Computed values

formula  space group  system  experiment  method  remark  result
AgGaSTe  R3m  -  -  PBEsol  -  formation energy per atom -0.3 eV per atom
ordered In0.4Ga0.6P0.2As0.8  R3m  -  -  PET-MAD-S 1.6+D3(BJ) (machine-learned potential)  without LO-TO splitting  highest optical phonon frequency at Γ 358 cm⁻¹
Zr4Mo5Fe3  C2/m  +1% uniaxial strain along [010]  -  PBE  -  density of states N(E) averaged over approximately EF ± 0.4 eV 0.963 states/eV per atom; spin polarisation near the Fermi level 7.20 %; largest local magnetic moment (spin contribution) 1.714 Bohr magnetons; strain energy 0.851 meV per atom; tension-positive uniaxial stress 1.666 GPa
CaO3Sn  Amm2  -  -  MACE-MPA-0+D3(BJ) (machine-learned potential)  -  energy difference ΔE with respect to the Pm-3m phase -26.40 meV per atom
Hf2N4TaTi  Cmmm  -  -  PBE  -  theoretical bandgap energy 0.0 eV
AlO6ScY2  P-6m2  under 1.5 GPa pressure  -  PBEsol  -  lowest Γ-point phonon frequency excluding acoustic modes (imaginary reported as negative) 102.2 cm⁻¹; mean clamped-ion dielectric constant 4.085; polarization-averaged long-wavelength refractive index 2.021; birefringence Δn (ne − no) -0.019
Fe5Co2Pd2Ni  Amm2  -1% uniaxial strain along [100]  -  PBEsol  -  unit-cell edge length a 2.660 Å; unit-cell edge length b 4.153 Å; c-axis lattice parameter 21.51 Å; D_calc 9.345 g cm⁻³; mean nearest-neighbour distance 2.425 Å; minimum first-shell coordination distance d_min of Co 2.321 Å
Al4NiPtRu2  R-3m  -  -  PBEsol  -  formation energy per atom -0.8 eV per atom
MgO4Pb3  I4mm  -  -  rev-vdW-DF2  -  formation energy per atom -1.5 eV per atom
Hg2S6TeZn5  R3m  -1% equibiaxial strain in (0001)  -  Stillinger-Weber (force field)  -  strain energy 2.468 meV per atom; mean in-plane stress (negative in compression) -1.762 GPa
C2N3Ta5  R-3m  under 8 GPa pressure  -  LAK  -  density of states N(E) averaged over approximately EF ± 0.2 eV 0.348 states/eV per atom
ordered Cs0.25K0.75HgSb  P2/m  -  -  WC  -  theoretical bandgap energy 0.0 eV
HfO3Pb  P4mm  -  -  HSEsol  doubtful: it includes the strain energy of another functional's geometry  energy difference ΔE with respect to the Pm-3m phase -34.23 meV per atom
ordered WS1.25Se0.75  P3m1  -3% equibiaxial strain in (0001)  -  PBE+D3(BJ)  -  V/N 17 Å^3/atom
Ge2PbSi  P3m1  -  -  LDA  doubtful: it includes the strain energy of another functional's geometry  formation energy per atom 0.2 eV per atom
MgInS2I  P2/m  -  -  PET-MAD-S 1.6 (machine-learned potential)  -  V/N 27 Å^3/atom
PbBrI  -  sheet  -  PBE  -  directionally averaged hole effective mass (harmonic mean) 1.433 m_e
As2Ni  Fm-3m  +1.5% [110] uniaxial strain  unstrained As2Ni (β, rammelsbergite, marcasite type, Pnnm): band gap = 0.05 eV (ceramic, thermal gap, approximate, from data at 400-500 K, resistivity vs temperature)  PBE  -  theoretical bandgap energy 0.0 eV
willemite-II Si3N4  I-43d  -  Si3N4 (P63/m): bulk modulus = 259 GPa (single crystal, from elastic constants measured by Brillouin scattering)  GFN1-xTB (tight binding)  -  bulk elastic modulus 216 GPa
cubic antiperovskite AlLa3N  -  -  -  MS2  doubtful: it includes the strain energy of another functional's geometry  formation energy per atom -0.8 eV per atom
Co14Cr3Gd2  R-3m  -  -  PBE+U  -  magnetic moment per atom 0.1 μB/atom
C2SiTa  P3m1  +0.5% equibiaxial strain in (10-10)  -  PBE  -  V/N 13 Å^3/atom
ordered Cs0.5Rb0.5SrCl3  Amm2  -0.5% equibiaxial strain in (001)  -  r²SCAN  -  unit-cell edge length a 10.77 Å; unit-cell edge length b 4.306 Å; c-axis lattice parameter 14.32 Å; D_calc 3.032 g cm⁻³; mean nearest-neighbour distance 2.980 Å; minimum first-shell coordination distance d_min of Sr 2.849 Å
ordered InP0.25As0.25Sb0.5  R3m  -  -  PBEsol  -  V/N 31 Å^3/atom
BrCsI2Sn  Imma  C2/m atomic arrangement  -  SevenNet-0+D3(BJ) (machine-learned potential)  -  formation energy per atom -1.3 eV per atom
AlNbO4  Pnc2  -0.75% equibiaxial strain in (100)  -  PBEsol  -  V/N 10 Å^3/atom
B4Co2Mo  Immm  +1.5% equibiaxial strain in (010)  -  r²SCAN  -  density of states N(E) averaged over approximately EF ± 0.2 eV 0.254 states/eV per atom
BaNi2PAs  P4mm  -0.8% uniaxial strain along [110]  -  PBE  -  V/N 19 Å^3/atom
AgAlAs2Ca  Pmmm  -  -  PET-OMat-S (machine-learned potential)  without LO-TO splitting  highest optical phonon frequency at Γ 236 cm⁻¹
HfSi3C4  P3m1  -  -  GFN1-xTB (tight binding)  doubtful  directionally averaged hole effective mass (harmonic mean) 2.363 m_e
NbS2Te2W  -  nanosheet  -  LDA  -  density of states N(E) averaged over approximately EF ± 0.2 eV 0.704 states/eV per atom
Se  R-3  -  -  rev-vdW-DF2  -  energy difference ΔE with respect to the P21/c phase -21.10 meV per atom